{"formula": "NbCrSe2", "sg": "#187", "case": "biaxial ε_∥ = +1%, (10-10) plane", "xc": "DFT-PBEsol", "remark": "not the ground state", "volume [Å³ per atom]": 20.7}
{"formula": "beta-SnTe", "xc": "DFT-PBEsol", "volume [Å³ per atom]": 31.1, "measured": "volume = 31.55 Å³/atom (diffraction)"}
{"formula": "YVAs2", "sg": "#123", "case": "biaxial ε_∥ = +3%, (001) plane", "xc": "DFT-PBEsol", "volume [Å³ per atom]": 21.4}
{"formula": "ZnSnO2", "sg": "#99", "case": "pressure: 4 GPa", "xc": "PET-OMat-S+D3(BJ) (machine-learned potential)", "volume [Å³ per atom]": 14.7}